DFT results

We ran DFT-PBE on spinel tricobalt tetrasulfide ((110) in-plane biaxial strain of +1.5%) and found that its volume is 14.5 Å³ per atom. Measurements on unstrained Co3S4 (Fd-3m) find a volume of 14.91 Å³/atom (diffraction). When CrMnOS (space group Pm, monoclinic) is calculated with DFT-PBE, the volume is 14.2 Å³ per atom. When Pd4LaCaAs4 (space group C2/m, monoclinic) is calculated with DFT-PBEsol, the volume is 18.8 Å³ per atom. When TiHfSe2Te2 (space group P3m1, trigonal) ((0001) in-plane biaxial strain of -0.5%) is calculated with PBE+D3(BJ), the volume is 24.5 Å³ per atom. When GaYO3 (space group P6_3/mmc, hexagonal) (under an applied pressure of 3 GPa) is calculated with PET-OMat-S+D3(BJ) (machine-learned potential), the volume is 12.3 Å³ per atom. We ran DFT-PBE on Co2PdPtSi4 (space group Pm, monoclinic) (-3% strain applied along the [010] axis) and found that its volume is 13.4 Å³ per atom. When BiAlO4 (space group P3_121, trigonal) is calculated with DFT-PBE, the volume is 16.7 Å³ per atom. When NiCo2Fe (space group P4mm, tetragonal) is calculated with DFT-PBE, the volume is 11.1 Å³ per atom. When rock-salt quicklime (space group Fm-3m, cubic) is calculated with PBE+D3 (remark: doubtful), the volume is 13.9 Å³ per atom. Experimentally, CaO (Fm-3m) has a volume of 13.97 Å³/atom (293 K, diffraction). When Ni7RuSi4 (space group P-3m1, trigonal) is calculated with revPBE, the volume is 11.6 Å³ per atom. When NbTa2Ti3C6 (space group P3m1, trigonal) ((0001) in-plane biaxial strain of +1.6%) is calculated with PET-MAD-S 1.6 (machine-learned potential), the volume is 10.9 Å³ per atom. We ran DFT-PBEsol on rubidium lanthanum tantalate (space group P4/mmm, tetragonal) ((110) in-plane biaxial strain of +3%) and found that its volume is 15.9 Å³ per atom. When ordered Zr0.5Hf0.5O2 (space group P-4m2, tetragonal) ((001) in-plane biaxial strain of +1%) is calculated with PET-OMat-S (machine-learned potential), the volume is 11.6 Å³ per atom. We ran PET-OMat-S+D3(BJ) (machine-learned potential) on WSSe (space group P-6m2, hexagonal) and found that its volume is 18.8 Å³ per atom. We ran PBE+D3(BJ) on copper gallium oxide (space group P3m1, trigonal) ((0001) in-plane biaxial strain of -1%) and found that its volume is 11.8 Å³ per atom. Measurements on unstrained CuGaO2 (R-3m) find a volume of 11.32 Å³/atom (diffraction). We ran SevenNet-0 (machine-learned potential) on CaCdHg6S8 (space group P-42m) (at 4 GPa) and found that its volume is 25.6 Å³ per atom.